Simulation summary

* 3C-SiC: DFT-LDA mean atomic volume 10.2 Å^3/atom [experiment: volume 10.35 Å³/atom (diffraction)]
* Ge2 S5 Sb2 in Cm, no. 8: GGA-PBEsol mean atomic volume 22.5 Å^3/atom
* Al3 As6 Ga1 In2 in Cm, no. 8: optB88-vdW mean atomic volume 25.6 Å^3/atom
* TaNbN in P3m1: GGA-PBEsol mean atomic volume 13.3 Å^3/atom
* Pd1 Pt1 Sn8 in C222, no. 21: PET-OMAD-S (machine-learned potential) mean atomic volume 23.4 Å^3/atom
* As1 Cs4 I2 Mg2 Sb1 in P1, no. 1: DFT-LDA mean atomic volume 41.6 Å^3/atom
* Al1 Bi2 In1 in R-3m, no. 166: GGA-PBE mean atomic volume 29.2 Å^3/atom
* Ga1 In2 P3 in I-4m2, no. 119: PET-OMat-S+D3(BJ) (machine-learned potential) mean atomic volume 23.7 Å^3/atom
* BiSb5Te9 in Cm: r2SCAN+D3(BJ) mean atomic volume 33.1 Å^3/atom
* Cd2 Se1 Te1 in Cm, no. 8: PET-OMAD-S (machine-learned potential) mean atomic volume 31.1 Å^3/atom
* O3 S1 in R-3c, no. 167: GGA-PBE mean atomic volume 8.1 Å^3/atom [experiment: O3 S1 (Pna21): volume 14.49 Å³/atom (diffraction)]
* Ag2 Al2 S3 Se1 in C2, no. 5: DFT-LDA mean atomic volume 20.9 Å^3/atom
* Bi1 Mg2 N4 Sb1 in I-4m2, no. 119: revPBE mean atomic volume 13.3 Å^3/atom
* Mo1 Te4 W1 in Cm, no. 8: PBE+D3(BJ) mean atomic volume 24.4 Å^3/atom
* In2GaAlAs2P2 in Pmm2: r2SCAN+D4 mean atomic volume 23.9 Å^3/atom
* zinc-blende BeS in F-43m: GGA-PBE mean atomic volume 14.5 Å^3/atom